Calculated properties

| crystal | symmetry | system | measured | theory | formation energy from the elements [eV/atom] |
|---|---|---|---|---|---|
| orthorhombic PtSeSn | Pca2_1 | - | - | r2SCAN+rVV10 | -0.7 |
| tetragonal LiNSr | P4_2/mmc | - | - | optB86b-vdW | -0.6 |
| MoO3·2H2O | Cm | - | H2MoO4(H2O) (yellow, P21/c): formation enthalpy -1.41 eV/atom (298 K) | r2SCAN meta-GGA | -1.4 |
| cubic Ag4Hf3S8 | P4_332 | - | - | r2SCAN meta-GGA | -1.1 |
| cubic CuGeTa6 | Pm-3 | - | - | r2SCAN meta-GGA | 0.0 |
| NbOCl2 | Pmn21 | - | NbOCl2 (C2): formation enthalpy -185.1 kcal/mol (298 K) | r2SCAN+rVV10 | -2.1 |
| Si2ON2 | Cmc21 | - | formation enthalpy -888 kJ/mol (powder, 298.15 K, Knudsen-cell mass spectrometry) | r2SCAN meta-GGA | -1.8 |
| gamma-VH2 | Fm-3m | no spin | - | r2SCAN meta-GGA | -0.2 |
| orthorhombic Si2CN2H2 | Aea2 | - | - | r2SCAN+D4 | -0.7 |
| LiY3SiSe6S | P63 | - | - | r2SCAN meta-GGA | -1.7 |
| triclinic As3GeRhSi2 | P1 | - | - | r2SCAN+rVV10 | -0.3 |
| Zn2NiGeO5 | Cm | - | - | r2SCAN meta-GGA | -1.5 |